Calculated properties

Formula & Symmetry & System & Functional & Result & experimental value \\
\hline
C20H12F2N4O4 & C2/c & under biaxial strain of +0.5% in the (100) plane & optB88-vdW & calculated min. direct gap 1.476 eV & - \\
C5FeO5 & C2/c & - & evGW0@r2SCAN & calculated min. direct gap 6.822 eV & - \\
HgMgSe4Zn2 & I-4 & - & evGW0@r2SCAN & calculated min. direct gap 2.182 eV & - \\
Hf2S4Se2Sn & P3m1 & +1.5% biaxial strain parallel to (0001), zero out-of-plane strain & r2SCANh & calculated min. direct gap 2.260 eV; median ħω of optical transitions 5.792 eV & - \\
Sr2ZrTiO6 & P4/mmm & - & GW (G₀W₀@r2SCAN) & calculated min. direct gap 3.997 eV & - \\
N2TeZr2 & Immm & under biaxial strain of +2% in the (001) plane & HSE06 & calculated min. direct gap 1.226 eV; median ħω of optical transitions 5.175 eV; strain energy per atom 11.95 meV per atom; mean biaxial stress (tension positive) 4.973 GPa & - \\
ordered GeS0.5Te0.5 & R3m & under biaxial strain of -0.75% in the (0001) plane & HSE06@PBE & calculated min. direct gap 0.537 eV & - \\
Bi4Se8Si & F-43m & - & r2SCAN & calculated min. direct gap 1.668 eV & - \\
GaAlBAs3 & Cm & - & M06-SX & calculated min. direct gap 1.844 eV & - \\
SiO2 & Fd-3m & +4.5% uniaxial strain along [111], other dimensions held & PBE0@PBE & calculated min. direct gap 7.660 eV & unstrained SiO2 (P42/mnm): optical gap 8.75 eV (single crystal, 290 K, optical absorption threshold) \\
C6H8N2 & P2_1/c & under an applied pressure of 6 GPa & HSE06+D3(BJ) & calculated min. direct gap 3.789 eV & - \\
Al4As5B & I-4m2 & in the Al4BP5 lattice & r2SCANh & calculated min. direct gap 1.526 eV & - \\